[HSE06 hybrid DFT] ZrSiO4 (space group I41/amd), Ni substituting for Zr, 1 in 6: calculated max. energy gap near EF = 2.014 eV, calculated HOMO-LUMO energy gap ΔEHL = 0.567 eV, net magnetic moment of the simulation cell (spin only) = 4 μ_B, max. atomic spin moment ms = 2.033 μ_B [experimental value: undoped ZrSiO4 (I41/amd): band gap = 7.1 eV (estimate from synchrotron-excited luminescence spectra)]
[HSE06 hybrid DFT] HgGeF6 (space group R-3, rhombohedral), neutral germanium-on-mercury antisite, 32-atom cell: calculated max. energy gap near EF = 3.832 eV, calculated HOMO-LUMO energy gap ΔEHL = 3.832 eV
[HSE06 hybrid DFT] Mg2Pb2SnS5 (space group R3m): calculated max. energy gap near EF = 0.760 eV, calculated HOMO-LUMO energy gap ΔEHL = 0.760 eV
[HSE06 hybrid DFT] Al3In2N5 (space group C2, monoclinic), gallium dopant on an aluminum site (site 1 of 2), 1 in 9: calculated max. energy gap near EF = 2.909 eV, calculated HOMO-LUMO energy gap ΔEHL = 2.909 eV
[RS-DDH] FrRbMnF5 (space group Pmmm), Ge substituting for Mn, 1 in 4: calculated max. energy gap near EF = 4.735 eV, calculated HOMO-LUMO energy gap ΔEHL = 4.735 eV, net magnetic moment of the simulation cell (spin only) = 5 μ_B, max. atomic spin moment ms = 4.634 μ_B
[DFT-LDA] CrW2S4Se2 (space group P3m1, trigonal), neutral sulfur vacancy (site 3 of 4), 36-atom cell: calculated max. energy gap near EF = 0.402 eV, calculated HOMO-LUMO energy gap ΔEHL = 0.402 eV
[HSE06 hybrid DFT] SnTl2HgI4 (space group C2/m, monoclinic), magnesium dopant on a thallium site, 25% Mg (remark: doubtful: the cells may differ in a second way, such as a distortion that only some of them made, so their differences needn't come from the stated change): calculated max. energy gap near EF = 1.570 eV, calculated HOMO-LUMO energy gap ΔEHL = 0.875 eV, net magnetic moment of the simulation cell (spin only) = 1 μ_B, max. atomic spin moment ms = 0.308 μ_B
[TASK] HSbS2 (space group P-1), neutral Sb interstitial, 32-atom cell: calculated max. energy gap near EF = 1.085 eV, calculated HOMO-LUMO energy gap ΔEHL = 0.000 eV
[M05-2X] MgCaAsO4F (space group C2/c, monoclinic), phosphorus dopant on an oxygen site (3-fold site), 12.5% P (remark: doubtful): calculated max. energy gap near EF = 4.021 eV
[DFT-LDA] Mo4WS8Se2 (space group Cm, monoclinic): calculated max. energy gap near EF = 0.525 eV, calculated HOMO-LUMO energy gap ΔEHL = 0.525 eV
[PBE0-1/3] gurimite (barium orthovanadate), platinum dopant on a vanadium site, 1 in 4: calculated max. energy gap near EF = 3.725 eV, calculated HOMO-LUMO energy gap ΔEHL = 3.725 eV, net magnetic moment of the simulation cell (spin only) = 1 μ_B, max. atomic spin moment ms = 0.359 μ_B [experimental value: undoped Ba3V2O8 (R-3m): band gap = 3.8 eV (powder, diffuse reflectance)]
[r2SCAN meta-GGA] AlB3N4 (space group P-43m, cubic), neutral interstitial nitrogen, 32-atom cell: calculated max. energy gap near EF = 1.580 eV, calculated HOMO-LUMO energy gap ΔEHL = 0.851 eV
[HSE06 hybrid DFT] lanthanum disilicate (space group P1, triclinic): calculated max. energy gap near EF = 6.178 eV, calculated HOMO-LUMO energy gap ΔEHL = 6.178 eV
[r²SCAN0] Zn3CdSe2Te2 (space group Amm2, orthorhombic): calculated max. energy gap near EF = 2.470 eV, calculated HOMO-LUMO energy gap ΔEHL = 2.470 eV
[HSE06 hybrid DFT] Ge6Si9Sb (space group P1), close pair: calculated max. energy gap near EF = 0.450 eV, calculated HOMO-LUMO energy gap ΔEHL = 0.000 eV
[HSE06 hybrid DFT] potassium bismuthate (space group Pn-3, cubic), neutral potassium vacancy (3-fold site), 60-atom cell: calculated max. energy gap near EF = 1.877 eV, calculated HOMO-LUMO energy gap ΔEHL = 0.000 eV, net magnetic moment of the simulation cell (spin only) = 1 μ_B, max. atomic spin moment ms = 0.075 μ_B [experimental value: undoped KBiO3 (phase not stated): band gap = 2.04 eV]
[PBE0@PBE] gallium selenide, sulfur dopant on a selenium site in a sheet, 1 in 18: calculated max. energy gap near EF = 3.537 eV, calculated HOMO-LUMO energy gap ΔEHL = 3.537 eV
[GW (G0W0 from r²SCAN)] TiSn3S7Se (space group R3m), neutral Sn vacancy, 24-atom cell: calculated max. energy gap near EF = 1.802 eV, calculated HOMO-LUMO energy gap ΔEHL = 1.802 eV
[HSE06 hybrid DFT] AlIn3Zn2O8 (space group R-3m, rhombohedral): calculated max. energy gap near EF = 3.348 eV, calculated HOMO-LUMO energy gap ΔEHL = 3.348 eV
[r2SCAN meta-GGA] CuAgF6 (space group R-3, rhombohedral), cadmium dopant on a copper site, 1 in 4: calculated max. energy gap near EF = 0.217 eV
[mBJ] RbKSr2I6 (space group R3), Te substituting for I (site 1 of 2), 1 in 18: calculated max. energy gap near EF = 2.980 eV, calculated HOMO-LUMO energy gap ΔEHL = 1.631 eV
[HSE06 hybrid DFT] AlGa5As4Sb2 (space group Pmm2, orthorhombic), neutral aluminum-on-arsenic antisite (site 1 of 4), 24-atom cell: calculated max. energy gap near EF = 0.642 eV, calculated HOMO-LUMO energy gap ΔEHL = 0.000 eV
[mBJ] rhombohedral perovskite AlBiO3: calculated max. energy gap near EF = 4.053 eV, calculated HOMO-LUMO energy gap ΔEHL = 4.053 eV
[HSE06 hybrid DFT] TiLa2MgO6 (space group P2_1/c, monoclinic): calculated max. energy gap near EF = 5.008 eV, calculated HOMO-LUMO energy gap ΔEHL = 5.008 eV
[DD-PBE0] NaAgTl2F6 (space group R3), Br substituting for F (2-fold site), 1 in 18: calculated max. energy gap near EF = 5.149 eV, calculated HOMO-LUMO energy gap ΔEHL = 5.149 eV
[PBE0-1/3] AlIn3P4 (space group I-42m, tetragonal), gallium dopant on an indium site (site 1 of 2), 1 in 12: calculated max. energy gap near EF = 3.203 eV, calculated HOMO-LUMO energy gap ΔEHL = 3.203 eV [experimental value: AlIn3P4 (alloy, P63mc): band gap = 2.05 eV (nanostructure, 300 K, cathodoluminescence)]
[DFT (PBEsol)] AlGa4InP6 (space group C2, monoclinic), magnesium dopant on an indium site, 1 in 4: calculated max. energy gap near EF = 1.452 eV, calculated HOMO-LUMO energy gap ΔEHL = 0.000 eV
[B3LYP] pyrochlore indium germanate, gallium dopant on a germanium site, 1 in 8 (remark: doubtful: the cell isn't fully relaxed): calculated max. energy gap near EF = 2.182 eV, calculated HOMO-LUMO energy gap ΔEHL = 0.000 eV, net magnetic moment of the simulation cell (spin only) = 1 μ_B, max. atomic spin moment ms = 0.179 μ_B [experimental value: undoped In2Ge2O7 (C2/m): band gap = 4.43 eV]
[HSE06 hybrid DFT] Rb2PbTe2 (space group Ibam), In substituting for Pb, 1 in 6: calculated max. energy gap near EF = 0.765 eV, calculated HOMO-LUMO energy gap ΔEHL = 0.472 eV, net magnetic moment of the simulation cell (spin only) = 1 μ_B, max. atomic spin moment ms = 0.223 μ_B
[DFT (PBEsol)] Cd2Zn3SSe4 (space group R3m), In substituting for Cd (next to 3 S and 1 Se), 1 in 8: calculated max. energy gap near EF = 0.523 eV, calculated HOMO-LUMO energy gap ΔEHL = 0.000 eV
[HSE06 hybrid DFT] Pt2CuCa7O12 (space group C2, monoclinic), chlorine dopant on an oxygen site (site 3 of 6), 1 in 24 (remark: doubtful): calculated max. energy gap near EF = 2.440 eV
[r2SCAN meta-GGA] orthorhombic gadolinium scandate: calculated max. energy gap near EF = 4.432 eV, calculated HOMO-LUMO energy gap ΔEHL = 4.432 eV